{"formula": "CaPb3", "sg": "#221", "xc": "PBEsol", "cell volume per atom [Å3/atom]": 29, "experimental value": "volume = 29.25 Å³/atom (diffraction)"}
{"formula": "GaSBr", "case": "sheet", "xc": "vdW-DF-cx", "remark": "without LO-TO splitting", "maximum zone-center phonon frequency (no LO-TO splitting) [cm^-1]": 352}
{"formula": "hexagonal graphite (C)", "case": "+1% biaxial (0001) strain at constant perpendicular cell length", "xc": "r2SCAN+rVV10", "wavenumber of the lowest-lying optical phonon at the Brillouin zone centre (negative if imaginary) [cm^-1]": 46.96}
{"formula": "WS2", "sg": "#194", "case": "biaxially strained by +2.4% in the (0001) plane", "xc": "GFN1-xTB (tight binding)", "cell volume per atom [Å3/atom]": 18, "experimental value": "unstrained WS2 (P63/mmc): volume = 17.68 Å³/atom (diffraction)"}
{"formula": "tetragonal HfO2", "xc": "PBE", "remark": "doubtful: it includes the strain energy of another functional's geometry", "ΔE_f [eV atom⁻¹]": -3.6, "experimental value": "HfO2 (phase not stated): formation enthalpy = -3.925 eV/atom"}
{"formula": "HfTi2V2N5", "sg": "#71", "xc": "SevenNet-l3i5 (machine-learned potential)", "cell volume per atom [Å3/atom]": 10}
{"formula": "ZnTe", "sg": "#186", "case": "uniaxial [0001] strain of +0.5%", "xc": "PBEsol", "a [Å]": 4.270, "c-axis lattice parameter [Å]": 14.09, "crystal density [g cm⁻³]": 5.762, "nearest-neighbor distance averaged over all atoms [Å]": 2.622, "minimum distance from Zn to its nearest neighbors [Å]": 2.622, "longest Zn bond length in the first coordination shell [Å]": 2.635, "experimental value": "unstrained ZnTe (cubic, F-43m): density = 5.636 g/cm³ (single crystal, 298 K)"}
{"formula": "Ga2AlAs2Sb", "sg": "#8", "case": "+0.75% [001]/[010] shear strain", "xc": "LDA", "E_strain [meV atom⁻¹]": 0.159, "shearing stress [GPa]": 0.276}
{"formula": "Sc2YAlO6", "sg": "#146", "xc": "HSE06", "calculated band gap [eV]": 6.5}
{"formula": "NaLiVO2", "sg": "#8", "case": "uniaxial [010] strain of +1.5%", "xc": "PBE", "cell volume per atom [Å3/atom]": 13}
{"formula": "Sr2InSbN4", "sg": "C2/m", "case": "-1.5% biaxial strain in the (001) plane", "xc": "PBE", "E_strain [meV atom⁻¹]": 4.813, "half-trace of the in-plane stress tensor (compression negative) [GPa]": -3.444}
{"formula": "CuTaSe3", "sg": "#38", "xc": "PET-OMAD-S (machine-learned potential)", "wavenumber of the lowest-lying optical phonon at the Brillouin zone centre (negative if imaginary) [cm^-1]": 53.82}